Calculations on Au2CuSn4 (space group C2/m) with GGA-PBEsol yield a V/N of 22.0 Å³ per atom. Calculations on LaFe3Ge2 (space group P63/mmc) (spins ferromagnetic) with r²SCAN yield a V/N of 17.2 Å³ per atom. With GGA-PBEsol, we obtain for W2CoPd4Cu intermetallic (space group P4/mmm, no. 123) a V/N of 13.9 Å³ per atom. Calculations on Co3Si (space group P63/mmc) (-1.5% uniaxial strain along [1-100]) with GFN1-xTB (tight binding) yield a V/N of 10.4 Å³ per atom. Calculations on CaZn2Ga (space group R-3m) with GGA-PBEsol yield a V/N of 20.1 Å³ per atom. Calculations on MgNi5Al2 intermetallic (space group I4/mmm, no. 139) with GGA-PBEsol yield a V/N of 11.7 Å³ per atom. Calculations on TaWCo6 intermetallic (space group Pmm2, no. 25) (biaxially strained by -1% in the (001) plane) with GGA-PBEsol yield a V/N of 11.3 Å³ per atom. Calculations on the tin sulfide SnS2 (space group R-3m, no. 166) (P = 4 GPa) with DFT-LDA yield a V/N of 20.1 Å³ per atom. With optB88-vdW, we obtain for UCaO4 (space group R-3m) a V/N of 12.9 Å³ per atom. In the lab, MoCo3 (P63/mmc) shows a volume of 11.69 Å³/atom (diffraction). Calculations on MoCo3 intermetallic (space group P-6m2, no. 187) with rVV10 yield a V/N of 12.4 Å³ per atom. In the lab, unstrained Cu4O3 (I41/amd) shows a volume of 12.09 Å³/atom (diffraction). Calculations on the copper oxide Cu4O3 (space group I41/amd, no. 141) (+0.75% uniaxial deformation along [100]) with MACE-MPA-0 (machine-learned potential) yield a V/N of 12.4 Å³ per atom. With HSE, we obtain for the indium fluoride In2F3 (space group C2/m, no. 12) (biaxially strained by +1.5% in the (001) plane) a V/N of 18.9 Å³ per atom. Calculations on C18H4Cl4As4S4 (space group P-1, no. 2) (+1.5% uniaxial deformation along [001]) with PET-OMat-S+D3(BJ) (machine-learned potential) yield a V/N of 15.6 Å³ per atom. With PET-OMAD-S (machine-learned potential), we obtain for ordered W0.5Mo0.5O3 (space group P4/mmm, no. 123) (P = 2.5 GPa) a V/N of 13.6 Å³ per atom. With HSE, we obtain for YFe2Al2 intermetallic (space group I4/mmm, no. 139) (ferromagnetic configuration) (remark: doubtful: the cell isn't fully relaxed) a V/N of 18.2 Å³ per atom. Calculations on SrB2PbS6 (space group R-3, no. 148) with r²SCAN yield a V/N of 23.9 Å³ per atom. Calculations on ordered Al0.5Ga0.5Br3 (space group Fm-3m, no. 225) with LAK yield a V/N of 33.0 Å³ per atom. Calculations on LuSiO (space group R-3m, no. 166) with HSE yield a V/N of 16.4 Å³ per atom. Calculations on C3H9ClSn (space group P21/m, no. 11) with HSE06+D3 yield a V/N of 12.1 Å³ per atom. Experimentally, unstrained InSb (F-43m) has a volume of 34.12 Å³/atom (diffraction). Calculations on InSb (space group Cmcm) (-1% biaxial strain in the (100) plane) with DFT-LDA yield a V/N of 26.6 Å³ per atom. Calculations on the sodium scandium titanium selenide Na2ScTiSe4 (space group P2/m, no. 10) with SevenNet-0 (machine-learned potential) yield a V/N of 22.5 Å³ per atom. With r²SCAN, we obtain for LaPdCuZn intermetallic (space group R3m, no. 160) (biaxially strained by -1% in the (0001) plane) a V/N of 19.9 Å³ per atom. With rev-vdW-DF2, we obtain for Nb3SeS (space group Cmcm, no. 63) a V/N of 18.7 Å³ per atom. Calculations on GaAl3N3P (space group Cm, no. 8) with r²SCAN yield a V/N of 12.7 Å³ per atom.